Simulation summary

Formula & Symmetry & System & Theory & Result & observed \\
\hline
rock-salt LaP & Fm-3m & - & PBE & shear modulus (VRH average) 45.20 GPa; Hill-averaged Young's modulus 112.1 GPa; C$_{11}$ 161.9 GPa; C$_{12}$ 26.97 GPa; C$_{44}$ 34.39 GPa; isotropic Poisson ratio (VRH) 0.240 & - \\
B1 NaF & - & - & PBEsol & shear modulus (VRH average) 32.19 GPa; Hill-averaged Young's modulus 79.48 GPa; C$_{11}$ 105.7 GPa; C$_{12}$ 22.06 GPa; C$_{44}$ 26.99 GPa; isotropic Poisson ratio (VRH) 0.235 & shear modulus = 30.7 GPa, Young's modulus = 77 GPa (cubic, 293 K, polycrystal average from single-crystal data), C11 = 97 GPa (NaCl type, single crystal, 300 K), C12 = 21.05 GPa (300 K, ultrasonic pulse-echo), C44 = 28.99 GPa (NaCl structure, single crystal, 4.2 K, adiabatic), Poisson's ratio = 0.24 (cubic, polycrystal, 293 K) \\
orthorhombic TiTaAl$_2$ & Pmmm & - & PET-OMat-S (machine-learned potential) & shear modulus (VRH average) 63.11 GPa; Hill-averaged Young's modulus 162.9 GPa; isotropic Poisson ratio (VRH) 0.290; longitudinal wave velocity of the polycrystalline aggregate 5.477 km s⁻¹; isotropic aggregate V$_S$ 2.977 km s⁻¹; Debye temperature from elastic constants 388.5 K & - \\
Sn2GeSi & P-4m2 & +1.2% biaxial strain in the (001) plane & PBEsol & shear modulus (VRH average) 34.08 GPa; Hill-averaged Young's modulus 84.34 GPa; C$_{11}$ 104.2 GPa; C$_{12}$ 18.83 GPa; C$_{13}$ 38.00 GPa; C$_{33}$ 83.68 GPa & - \\